We ran r2SCAN on rhombohedral BiKS₂ (space group #166) and found that its volume is 27.3 Å³/atom. In experiments on BiKS2 (R-3m), the volume is 27.18 Å³/atom (293 K, diffraction).
When tetragonal In₂TeSe₄ (space group #87) is calculated with r2SCAN+rVV10, the volume is 28.5 Å³/atom.
When L12 Pd₃Y is calculated with PBE, the volume is 17.6 Å³/atom. In experiments on Pd3Y (Pm-3m), the volume is 16.89 Å³/atom (diffraction).
When ScB2C (space group R-3m) is calculated with r2SCAN, the volume is 9.9 Å³/atom.
When orthorhombic Be₃Ta₂B (space group #25) is calculated with r2SCAN, the volume is 10.5 Å³/atom.
When orthorhombic WSnO₄ (space group #59) is calculated with r2SCAN, the volume is 18.9 Å³/atom. Experiment gives WSnO4 (Pnna) a volume of 13.65 Å³/atom (diffraction).
When orthorhombic InNaTeSe (space group #69) is calculated with r2SCAN+rVV10, the volume is 28.1 Å³/atom.
When hexagonal CuSrP (space group #194) is calculated with r2SCAN+rVV10, the volume is 20.4 Å³/atom.
When rhombohedral ThLi₈O₆ (space group #148) is calculated with r2SCAN, the volume is 10.2 Å³/atom.
We ran r2SCAN+rVV10 on monoclinic ZrCsI₂F₅ (space group #10) and found that its volume is 26.5 Å³/atom.
When LiZnGa (space group P-6m2) is calculated with PBEsol, the volume is 15.2 Å³/atom.
When anti-Ruddlesden-Popper Sr₄Sb₂O (space group #139) is calculated with r2SCAN, the volume is 30.6 Å³/atom.